Task: estimate the DFT-PBEsol result for InSc2Y2N5 (Immm).
Answer: median of the energy distribution of optical transitions 4.248 eV and total-energy difference E − E(ordered Imm2) 4.557 meV/atom

Task: estimate the BEEF-vdW result for VSi (P213).
Answer: V/N 13.2 Å³ per atom

Task: estimate the PET-OMat-S (machine-learned potential) result for HfTi5 (Amm2).
Answer: G_Hill 50.59 GPa, E_VRH 130.5 GPa, isotropic Poisson ratio (VRH) 0.289, longitudinal sound velocity v_l (polycrystalline) 5.186 km/s, polycrystalline transverse sound velocity 2.823 km/s and Debye temperature from elastic wave velocities 356.3 K

Q: What does MACE-MPA-0 (machine-learned potential) give for NbSi (F-43m)?
A: The ΔH_f is 0.79 eV/atom.

Task: estimate the DFT-HSE06 result for UCuAs2 (P4/nmm) (+1.5% biaxial strain in the (001) plane, other dimensions held).
Answer: computed energy gap 0.00 eV

Task: estimate the DFT-HSE06 result for V2Sc (P6/mmm) (under biaxial strain of +1% in the (0001) plane).
Answer: electronic density of states near the Fermi level (within about 0.2 eV) 0.550 states/eV per atom, Fermi-surface average of v_F 4.315 10⁵ m/s, E(ε) − E(0) 2.940 meV/atom and mean biaxial stress (tension positive) 2.791 GPa

Q: What does DFT (LDA) give for lithium potassium tungstate (I-4)?
A: The computed smallest direct gap is 4.748 eV.

Q: What does PET-MAD-S 1.6+D3(BJ) (machine-learned potential) give for stibnite Sb2S3 (Pnma) (+1.5% uniaxial strain along [001])?
A: The E(ε) − E(0) is 0.504 meV/atom and the σ_uniaxial (tensile > 0) is 0.427 GPa.

Q: What does PET-OMat-S (machine-learned potential) give for B11 TiAu (P4/nmm) (-2% biaxial strain in the (001) plane)?
A: The V/N is 16.8 Å³ per atom.
In experiments on unstrained TiAu (Pm-3m), the volume is 17.23 Å³/atom (diffraction).

Task: estimate the LDA (VWN) result for AlFe6Ge (P-6m2) (non-spin-polarized).
Answer: computed energy gap 0.00 eV

Q: What does PBEsol+DMFT give for L21 SnCuNi2?
A: The largest lasting magnetic moment of any d shell in the paramagnetic regime is 0.056 μB, the maximum instantaneous local moment of a d shell is 0.932 μB and the quasiparticle mass enhancement is 1.271.

Q: What does r²SCAN+rVV10 give for As2SSe2 (C2/m) (at 0.5 GPa)?
A: The hole effective mass m_h* harmonically averaged over directions is 0.439 m₀.

Task: estimate the MEAM (force field) result for FeCo7 (Fmmm).
Answer: bulk modulus B_0 204 GPa

Task: estimate the PET-OMat-S (machine-learned potential) result for TaZrW2C3 (R3m) (remark: without LO-TO splitting).
Answer: ω_max(Γ) 655 cm^-1

Task: estimate the PBEsol+DMFT result for TiMnBr6 (R-3).
Answer: largest lasting magnetic moment of any d shell in the paramagnetic regime 4.836 μB and maximum instantaneous local moment of a d shell 4.852 μB

Q: What does DFT-PBEsol give for Hg3Zn3S4Te2 (P3m1)?
A: The V/N is 25.0 Å³ per atom.

Q: What does DFT-HSE06 give for CsVAs2O7 (C2) (+4.5% biaxial strain in the (010) plane, other dimensions held)?
A: The max. atomic spin moment m_s is 1.882 μB.

Q: What does DFT-r2SCAN give for Mn2Ru3Pt2Ni3 (P4/mmm) (remark: doubtful)?
A: The magnetic moment is 1.03 μB/atom.

Q: What does BLYP give for Ti2MnIr2NiAl2 (P-4m2) (remark: doubtful: it includes the strain energy of another functional's geometry)?
A: The ΔH_f is -0.82 eV/atom.

Task: estimate the DFT-r2SCAN result for IrPt2Al4 (C2/m).
Answer: crystal density 10.55 g cm⁻³, nearest-neighbor distance averaged over all atoms 2.494 Å, unit cell dimension a 13.34 Å, b 2.936 Å, length of lattice vector c 6.273 Å and interaxial angle β in the conventional cell 117.8 °

Task: estimate the DFT-r2SCAN result for Fe2PuSi2 (I4/mmm) (remark: not the ground state; doubtful: it relaxed to a cell whose proportions differ from the given one's by over 8%).
Answer: magnetic moment 1.00 μB/atom

Task: estimate the DFT-r2SCAN result for SnAlFe (I4mm).
Answer: ΔH_f 0.18 eV/atom

Q: What does SCAN give for Hf2Mn3Ga (R-3m) (at 5 GPa)?
A: The electronic density of states near the Fermi level (within about 0.2 eV) is 0.748 states/eV per atom.

Task: estimate the DFT-HSE06 result for ordered Sc0.5Ga0.25Al0.25N (P4mm).
Answer: computed smallest direct gap 1.386 eV

Q: What does DFT-r2SCAN give for Sn4CuPd2 (R-3m)?
A: The V/N is 20.8 Å³ per atom.

Task: estimate the vdW-DF2 result for PdNiSi (P4/nmm).
Answer: lowest ω_opt(Γ) (< 0 if imaginary) 87.17 cm^-1

Task: estimate the DFT-HSE06 result for Hg4PbS3Se2 (Imm2).
Answer: V/N 29.1 Å³ per atom

Task: estimate the DFT-HSE06 result for SnSr2Te3 (P-3m1).
Answer: ΔH_f -1.36 eV/atom

Task: estimate the DFT-PBEsol result for AlYSi2 (P-3m1).
Answer: lowest ω_opt(Γ) (< 0 if imaginary) 97.81 cm^-1

Q: What does vdW-DF-C09 give for PtCaSe3 (P6_3/mmc)?
A: The computed energy gap is 0.00 eV.

Task: estimate the PBEsol+DMFT result for TaMoFe4 (P-3m1) (+1.2% biaxial strain in the (0001) plane).
Answer: computed energy gap 0.00 eV

Task: estimate the DFT-HSE06 result for Sn4PdSc5 (P4/mmm).
Answer: computed energy gap 0.00 eV